Calculated properties

layered LiCoO2 (R-3m); AM05; volume 8 Å3/atom; vs experiment: volume = 8.04 Å³/atom (298 K, diffraction)
Ti2InC MAX phase; DFT (LDA); lattice parameter along the a axis 3.081 Å; lattice constant c 13.882 Å; vs experiment: a = 3.13, c = 14.06 Å (MAX phase)
FeB-type HfSi (Pnma); r²SCAN+rVV10; lattice parameter along the a axis 6.849 Å; unit cell dimension b 3.764 Å; lattice constant c 5.216 Å; vs experiment: a = 6.889, b = 3.772, c = 5.223 Å (diffraction, on the paper's own axes)
calcite-type VBO3; HSE06+D3; local spin moment on V 1.59 Bohr magnetons
K3Mo10O30 (C2/m); MS2; magnetic moment per atom 0.0 μB/atom
As1 Cl1 Hg3 S4 (P6_3mc); revTPSS; lattice parameter along the a axis 7.495 Å; lattice constant c 9.239 Å; vs experiment: a = 7.451, c = 9.003 Å (hexagonal)
tetragonal CsPb2Br5; rev-vdW-DF2; lattice parameter along the a axis 8.491 Å; lattice constant c 14.956 Å; vs experiment: a = 8.476, c = 15.197 Å (powder XRD)
LaCoGe3 (I4mm); revPBE; longitudinal acoustic velocity (v_L) 4.71 km/s; speed of sound (shear) 2.69 km/s; θ_D 332 K